Computed values

Meep, on r²SCAN+rVV10 with the gap of HSE06 run on Sn16Te7O40 (space group P1, no. 1) finished: polarization extinction ratio (PER) of the wire grid at 193 nm = 22.1 dB, wire-grid transmission for the passed polarisation at 193 nm = 36 %
r2SCAN run on Sr3Sc4O8 (space group R-3m) finished: modulus of rigidity (G) = 81 GPa, E = 202 GPa
HSE06 run on RhIrTeO6 (space group P42nm, no. 102) finished: formation energy from the elements = -0.85 eV/atom
r2SCAN run on Li2BaY2Sc2Te6 (space group R-3m) finished: density = 5.35 g/cm3, energy relative to competing phases = 67 meV per atom, crystal binding energy relative to isolated atoms = 4.13 eV/atom, density of states at the Fermi energy = 0.36 per eV per atom
HSE06 run on ilmenite-type lithium metaarsenate finished: magnetic moment per atom = 0.00 μ_B/atom
r2SCAN run on Na4Li3Se (space group P4/nmm, no. 129) finished: modulus of rigidity (G) = 7 GPa, E = 17 GPa
HSE06 run on Th3SnO8 (space group Pca21, no. 29) finished: formation energy from the elements = -3.42 eV/atom
phonons alone in r²SCAN, at 300 K run on HfPd2Ag3 (space group P4/nmm, no. 129) finished: mean free path of conduction electrons at room temperature with the r2SCAN meta-GGA = 13.4 nm
r2SCAN run on Bi2OS2 (space group P4/nmm, no. 129) finished: modulus of rigidity (G) = 27 GPa, E = 71 GPa
r2SCAN run on Cu2HgSnSe2S2 (space group C2, no. 5) (remark: only rough, in a semimetal) finished: second-highest principal plasma energy divided by the highest = 0.84
r2SCAN run on Re7Ir (space group P63/mmc, no. 194) finished: average volume per atom = 14.6 Å^3/atom
PBEsol run on Sr2Cu3Zn8Al6 (space group R-3m, no. 166) finished: magnetic moment per atom = 0.00 μ_B/atom
r2SCAN run on Y5Ru2O12 (space group C2/m, no. 12) finished: density = 5.60 g/cm3, energy relative to competing phases = -27 meV per atom, crystal binding energy relative to isolated atoms = 6.55 eV/atom
r2SCAN run on Sc2CuGa8 (space group P4/mmm, no. 123), (100) surface plane finished: surface energy per unit area = 0.97 J/m^2
r2SCAN run on Pd3Ga (space group I4/mmm, no. 139) finished: formation energy from the elements = -0.47 eV/atom
HSE06 run on monoclinic zirconia finished: theoretical band gap = 5.23 eV [experimental value: band gap 5.5 eV]